DFT results

## tetragonal TiFe₂Al (No. 123), (100) plane strained biaxially by -0.75%
vdW-DF2 results
remark: without LO-TO splitting
highest phonon wavenumber at q = 0 (without LO–TO splitting): 350 cm^-1

## monoclinic tin(IV) fluoride (No. 15), at p = 2 GPa
PET-OMat-S+D3(BJ) (machine-learned potential) results
remark: without LO-TO splitting
highest phonon wavenumber at q = 0 (without LO–TO splitting): 513 cm^-1

## trigonal C₆H₁₀O₃ (No. 145), at p = 4 GPa
r2SCAN+D3(BJ) results
remark: without LO-TO splitting
highest phonon wavenumber at q = 0 (without LO–TO splitting): 3368 cm^-1

## hexagonal VPd₃ (No. 194)
LDA results
remark: without LO-TO splitting
highest phonon wavenumber at q = 0 (without LO–TO splitting): 252 cm^-1

## tetragonal IrNi₈ (No. 139)
SevenNet-l3i5 (machine-learned potential) results
remark: without LO-TO splitting
highest phonon wavenumber at q = 0 (without LO–TO splitting): 285 cm^-1

## orthorhombic LaCoGaSi (No. 63)
r²SCAN results
remark: without LO-TO splitting
highest phonon wavenumber at q = 0 (without LO–TO splitting): 298 cm^-1

## orthorhombic MgZnLa₂In₂ (No. 71)
PBEsol results
remark: without LO-TO splitting
highest phonon wavenumber at q = 0 (without LO–TO splitting): 239 cm^-1

## tetragonal FePd₆Ni (No. 123)
MACE-MPA-0 (machine-learned potential) results
remark: without LO-TO splitting
highest phonon wavenumber at q = 0 (without LO–TO splitting): 210 cm^-1

## tetragonal MgCoSn (No. 129)
r²SCAN results
remark: doubtful; without LO-TO splitting
highest phonon wavenumber at q = 0 (without LO–TO splitting): 255 cm^-1

## WCu7 (Fm-3m)
PET-OMat-S (machine-learned potential) results
remark: without LO-TO splitting
highest phonon wavenumber at q = 0 (without LO–TO splitting): 249 cm^-1

## trigonal Hf₂Ni₃CuGa₂ (No. 156)
PET-OMat-S (machine-learned potential) results
remark: without LO-TO splitting
highest phonon wavenumber at q = 0 (without LO–TO splitting): 243 cm^-1

## B1 tantalum carbide, (001) plane strained biaxially by +1.6%
PBEsol results
remark: without LO-TO splitting
highest phonon wavenumber at q = 0 (without LO–TO splitting): 573 cm^-1

## Hf2TiCrN4 (Pmm2)
SevenNet-l3i5 (machine-learned potential) results
remark: without LO-TO splitting
highest phonon wavenumber at q = 0 (without LO–TO splitting): 520 cm^-1

## rhombohedral manganese(III) oxide (No. 148), (0001) plane strained biaxially by -3%
PBEsol results
remark: without LO-TO splitting
highest phonon wavenumber at q = 0 (without LO–TO splitting): 674 cm^-1

## tetragonal AgHg₅Cu (No. 107)
PBEsol results
remark: without LO-TO splitting
highest phonon wavenumber at q = 0 (without LO–TO splitting): 141 cm^-1

## tetragonal NiCo₆In (No. 123)
LDA results
remark: without LO-TO splitting
highest phonon wavenumber at q = 0 (without LO–TO splitting): 285 cm^-1

## monoclinic Ta₂Mo₅ (No. 12)
EAM (force field) results
remark: without LO-TO splitting
highest phonon wavenumber at q = 0 (without LO–TO splitting): 247 cm^-1

## cubic Ba₂NbMoO₆ (No. 225)
r²SCAN results
remark: not the ground state; doubtful; without LO-TO splitting
highest phonon wavenumber at q = 0 (without LO–TO splitting): 691 cm^-1

## tetragonal In₂AsSb₂P₅ (No. 119)
PBEsol results
remark: without LO-TO splitting
highest phonon wavenumber at q = 0 (without LO–TO splitting): 313 cm^-1

## C10H8N2S (P-1)
rVV10 results
remark: without LO-TO splitting
highest phonon wavenumber at q = 0 (without LO–TO splitting): 3131 cm^-1

## cubic HfIr₇ (No. 225)
GFN1-xTB (tight binding) results
remark: without LO-TO splitting
highest phonon wavenumber at q = 0 (without LO–TO splitting): 140 cm^-1

## orthorhombic W₃VSi₈ (No. 65)
MACE-MPA-0 (machine-learned potential) results
remark: without LO-TO splitting
highest phonon wavenumber at q = 0 (without LO–TO splitting): 400 cm^-1

## CsCl-type IrAl, at p = 8 GPa
MACE-MPA-0 (machine-learned potential) results
remark: without LO-TO splitting
highest phonon wavenumber at q = 0 (without LO–TO splitting): 283 cm^-1

## tetragonal KO₄Cl (No. 137)
PBEsol results
remark: without LO-TO splitting
highest phonon wavenumber at q = 0 (without LO–TO splitting): 1097 cm^-1

## triclinic SnPd₃Te₂Se₆ (No. 1)
PET-OMAD-S (machine-learned potential) results
remark: without LO-TO splitting
highest phonon wavenumber at q = 0 (without LO–TO splitting): 212 cm^-1

## triclinic C₆H₅ClN₂ (No. 2)
r2SCAN+D3(BJ) results
remark: without LO-TO splitting
highest phonon wavenumber at q = 0 (without LO–TO splitting): 3238 cm^-1

## tetragonal TaFeNi₂ (No. 123)
SevenNet-l3i5 (machine-learned potential) results
remark: without LO-TO splitting
highest phonon wavenumber at q = 0 (without LO–TO splitting): 271 cm^-1

## S (I4/mmm), at 1 GPa
HSE06+D3(BJ) results
remark: without LO-TO splitting
highest phonon wavenumber at q = 0 (without LO–TO splitting): 781 cm^-1
measured: S (orthorhombic (rhombic), Fddd) at ambient pressure: highest zone-centre phonon 477 cm⁻¹ (100 K, Raman-active Ag internal mode, Raman scattering)

## CO2 (Pbcn), at 4.5 GPa
r2SCAN+D3(BJ) results
remark: without LO-TO splitting
highest phonon wavenumber at q = 0 (without LO–TO splitting): 2425 cm^-1
measured: CO2 (alpha-CO2 (cubic), Pa-3): highest zone-centre phonon 2344 cm⁻¹ (film, 65 K, infrared transmission spectroscopy)

## cubic AgNi₄Sn (No. 216)
PBEsol results
remark: without LO-TO splitting
highest phonon wavenumber at q = 0 (without LO–TO splitting): 359 cm^-1

## orthorhombic LaPdPb₂ (No. 63)
PET-OMAD-S (machine-learned potential) results
remark: without LO-TO splitting
highest phonon wavenumber at q = 0 (without LO–TO splitting): 177 cm^-1

## PbSnZnSe3 (I4mm)
PBEsol results
remark: without LO-TO splitting
highest phonon wavenumber at q = 0 (without LO–TO splitting): 211 cm^-1